hybrid DFT (HSE06) predicts that ZrNbSi2Bi2 (space group P4mm) (+2.4% axial strain along [001] at fixed cross-section) (remark: doubtful) has a D(E) averaged from about 0.2 eV below to about 0.2 eV above EF of 0.242 states/eV per atom.
r2SCAN+rVV10 predicts that FeCo2Ni9 (space group P4/mmm) (4 GPa) has a D(E) averaged from about 0.4 eV below to about 0.4 eV above EF of 1.056 states/eV per atom, a spin polarization near the Fermi level of -74.07 % and a maximum local spin moment of 3.121 μ_B.
DFT (PBEsol) predicts that Co2Cu (space group P-3m1) has a formation energy per atom of 0.07 eV atom⁻¹.
DFT (LDA) predicts that C7H7ClO4 (space group P-1) (2 GPa) (remark: doubtful) has a CBM effective mass of 6.20 m0.
DFT (PBEsol) gives N-Nb2O5 an average volume per atom of 14.0 Å³/atom. When Nb2O5 (C2/c) is measured, the volume is 11.91 Å³/atom (diffraction).
hybrid DFT (HSE06) predicts that CaSnS2 (space group Fd-3m) (remark: doubtful: it includes the strain energy of another functional's geometry) has an energy relative to the ordered P4/mmm structure of 42.70 meV atom⁻¹.
rev-vdW-DF2 predicts that Mg3HfCo8 (space group P3m1) has a D(E) averaged from about 0.4 eV below to about 0.4 eV above EF of 1.191 states/eV per atom, a spin polarization near the Fermi level of -39.47 % and a maximum local spin moment of 1.172 μ_B.
DFT (r2SCAN) predicts that ordered Nb3Al0.5Ga0.5 (space group Pm-3) has an average volume per atom of 17.3 Å³/atom.